formula & symmetry & theory & cell volume per atom [Å3/atom] & experiment \\
\hline
LuCoO3 perovskite & Pnma & r2SCAN+U & 9.9 & volume 10.01 Å³/atom (diffraction) \\
Mn$_6$Ge$_2$CN & P$\bar{4}$m2 & r2SCAN & 12.8 & - \\
Rb$_4$BrClF$_2$ & Imma & r2SCAN+rVV10 & 28.7 & - \\
intermetallic Rh$_4$AuZn$_5$ & P4/mmm & r2SCAN & 13.7 & - \\
intermetallic Mg$_{14}$GaAl & Amm2 & r2SCAN & 21.6 & - \\
Y2ScZrAs4 & P2/m & r2SCAN & 22.4 & - \\
BaAg8Al4 & I4/mmm & r2SCAN & 18.8 & - \\
Cs$_2$RbI$_3$ (cesium rubidium iodide) & P$\bar{3}$m1 & r2SCAN+rVV10 & 53.8 & - \\